Calculated properties

crystal, space group, case, measured, functional, remark, top optical phonon [cm-1]
BaAg2Br8, "I422, no. 97", "ε_[110] = -1%, uniaxial", -, PBEsol, without LO-TO splitting, 218
Ba3Sn2O7, Cmmm, -1% biaxial strain in the (001) plane, -, r2SCAN, without LO-TO splitting, 675
InGa2B2Bi5, "R3m, no. 160", -, -, PET-MAD-S 1.6 (machine-learned potential), without LO-TO splitting, 458
MgCu2In, "Fm-3m, no. 225", -, -, PBEsol, without LO-TO splitting, 251
VZrS3Te, P3m1, on the lattice of HfZrS3Te, -, rVV10, without LO-TO splitting, 309
ZrNbFe2, "P4/mmm, no. 123", -, -, PBEsol, without LO-TO splitting, 269
Cd2Ga2O5, "R3m, no. 160", -, -, PBEsol, without LO-TO splitting, 575
ScNbO4, C2/m, +2.4% biaxial strain in the (001) plane, -, MACE-MPA-0 (machine-learned potential), without LO-TO splitting, 834
rock-salt gallium nitride, -, under biaxial strain of -3% in the (111) plane, unstrained GaN (F-43m): highest zone-centre phonon 552 cm⁻¹, GFN1-xTB (tight binding), without LO-TO splitting, 141
Nb2SnS6, P-3m1, -, -, rVV10, without LO-TO splitting, 363
CaPbSSe, R3m, -, -, PBEsol, without LO-TO splitting, 215
carbon ditelluride, "Pa-3, no. 205", -, -, MACE-MPA-0+D3(BJ) (machine-learned potential), without LO-TO splitting, 930
Zr2Ir3Cd2, "R-3m, no. 166", "ε = +2.4% along [1-100], all other strain components zero", -, r2SCAN, without LO-TO splitting, 195
La2SnSe, P4/mmm, -, -, HSE06, without LO-TO splitting, 155
Zn3SSeTe, Cm, +3.38% shear strain between [001] and [010], -, r2SCAN+D3(BJ)-ATM, without LO-TO splitting, 306
BaMg6In2, P4/mmm, -, -, PET-OMat-S (machine-learned potential), without LO-TO splitting, 232
Ni4GaAlSn2, "Pmmm, no. 47", -, -, HSE06, without LO-TO splitting, 283
LaAgMgIn4, P4/mmm, -, -, HSE06, without LO-TO splitting, 195
SrCo2As2, I4/mmm, -, -, r2SCAN, without LO-TO splitting, 277
CoCuAl2, "P4/mmm, no. 123", -, -, PBEsol, without LO-TO splitting, 362
TaTiSi2C4, "P3m1, no. 156", -, -, PBEsol, without LO-TO splitting, 822
Pb3ZnSeTe3, "Pm, no. 6", -, -, PBEsol, without LO-TO splitting, 218
Ga6P2As3Sb, "P-4m2, no. 115", -, -, GFN1-xTB (tight binding), without LO-TO splitting, 320
In2SnPb, "I-4m2, no. 119", "ε_[010] = +2%, uniaxial", -, r2SCAN, without LO-TO splitting, 96